Simulation summary

Ta2Si2O7 (Cmc21); hybrid DFT (HSE06); magnetization M 0.00 μB/atom
titanite-type CaAlSiO4F; a hybrid's calculation of manganese's light (HSE06 ΔSCF on r2SCAN+U's structure, scaled to measurement); luminescence energy of divalent manganese 1.998 eV
BaBi3 (C2/m); DFT (r2SCAN); formation energy per atom -0.58 eV atom⁻¹
CuAu-ordered CuInTe2 (P-4m2); hybrid DFT (HSE06); theoretical band gap 0.85 eV; vs experimental value: CuInTe2 (I-42d): band gap 1.06 eV
spinel MgSc2Se4; r2SCAN+rVV10; crystallographic density Dx 4.14 g/cc; decomposition energy ΔEd (compound minus competing phases) 1 meV atom⁻¹; E_coh 4.84 eV atom⁻¹
DyRhSi(101) (Pnma); DFT (r2SCAN); γ_surf 1.27 J m-2
W3O8 (Pbam); hybrid DFT (HSE06); theoretical band gap 0.00 eV
Co3Ge2Si (P1); DFT (r2SCAN); bulk modulus B 196 GPa
Cu2ZnSiS4 (Pc); hybrid DFT (HSE06); ΔE for the lowest-energy site swap of two unlike atoms 0.29 eV
Mg3FeAl9Si5 (P-62m), (0001) surface, no spin; DFT (r2SCAN); γ_surf 0.95 J m-2
Mg4VO5 (I4/m); DFT (r2SCAN); formation energy per atom -2.81 eV atom⁻¹
ScTaRu2 (Fm-3m); r2SCAN+rVV10; bulk modulus B 225 GPa